First-principles data

[PBEsol+SOC] O2SrV [R-3m, No. 166] (remark: not the ground state): magnetic moment per atom = 0.70 Bohr magnetons per atom
[HSE12s] Br6MoNa2 [R-3, No. 148]: magnetic moment per atom = 0.22 Bohr magnetons per atom
[HSE03] diiron arsenide (Fe2As) [P4/nmm, No. 129]: magnetic moment per atom = 2.06 Bohr magnetons per atom
[HSE06] CoGeLa [P4/nmm, No. 129]: magnetic moment per atom = 0.62 Bohr magnetons per atom
[PBEsol] MnAu2 [Immm]: magnetic moment per atom = 1.32 Bohr magnetons per atom [measured: MnAu2 (tetragonal, I4/mmm): saturation moment per atom 1.13 μB (in a saturating field, field-induced ferromagnetic state, fields up to 300 kOe, pulsed-field magnetization)]
[HISS] paramontroseite vanadium dioxide, shear strain of +3.6% between the [001] and [100] directions: magnetic moment per atom = 0.33 Bohr magnetons per atom
[PBEsol+SOC] Ba2CdO6Ru [C2/m, No. 12]: magnetic moment per atom = 0.20 Bohr magnetons per atom
[LDA (VWN)] FeMn2Ti3 [P4/mmm, No. 123], under biaxial strain of +3% in the (001) plane: magnetic moment per atom = 0.14 Bohr magnetons per atom
[BEEF-vdW] antiperovskite Mn3NPt, lattice fixed to that of Mn3CuN: magnetic moment per atom = 1.93 Bohr magnetons per atom
[optPBE-vdW] MnCN2 [P-6m2]: magnetic moment per atom = 0.00 Bohr magnetons per atom
[r2SCAN+rVV10+SOC] Mo2SSe2Te [P3m1, No. 156], lattice fixed to that of Sn2SSe2Te: magnetic moment per atom = 0.67 Bohr magnetons per atom
[rev-vdW-DF2] B2 MnPd, under biaxial strain of -2.4% in the (001) plane (remark: not the ground state): magnetic moment per atom = 2.22 Bohr magnetons per atom
[r2SCAN+rVV10] CoMn3B2 [Fmm2]: magnetic moment per atom = 1.29 Bohr magnetons per atom
[r²SCAN] Co4ScZn [F-43m, No. 216]: magnetic moment per atom = 0.97 Bohr magnetons per atom
[r²SCAN] paramelaconite (Cu4O3): magnetic moment per atom = 0.28 Bohr magnetons per atom
[PBEsol] CuGe2MnY [I-4m2, No. 119], +1.5% [110] uniaxial strain, lateral dimensions fixed: magnetic moment per atom = 0.62 Bohr magnetons per atom
[HLE17] CrInO2 [R-3m, No. 166]: magnetic moment per atom = 0.76 Bohr magnetons per atom
[v2-sregTM] Co4Ga3Mn [R-3m, No. 166], under biaxial strain of -3.6% in the (0001) plane: magnetic moment per atom = 0.61 Bohr magnetons per atom
[LDA] AgPdTi2 [Fm-3m, No. 225], lattice fixed to that of Sc2PdAg: magnetic moment per atom = 0.04 Bohr magnetons per atom
[AM05] MnGaGe [P4/nmm]: magnetic moment per atom = 0.55 Bohr magnetons per atom [measured: saturation moment per atom 0.553 μB (Cu2Sb type)]
[r²SCAN] Fe3Ni2 [C2/m, No. 12]: magnetic moment per atom = 1.96 Bohr magnetons per atom [measured: Fe0.6Ni0.4 (alloy, Fm-3m): saturation moment per atom 1.78 μB (magnetisation)]
[r2SCAN+D3(BJ)] MoSi5Sn6 [P3m1, No. 156]: magnetic moment per atom = 0.17 Bohr magnetons per atom
[LDA] F6FrOs [R-3m, No. 166], under biaxial strain of +2% in the (10-10) plane: magnetic moment per atom = 0.38 Bohr magnetons per atom
[HSE06] cubic perovskite SrFeO3 [Pm-3m], +1.5% biaxial strain in the (110) plane: magnetic moment per atom = 0.80 Bohr magnetons per atom [measured: unstrained SrFeO3 (Pm-3m): saturation moment per atom 0.7 μB (in a saturating field, 4 K, pulsed-field magnetization along [111])]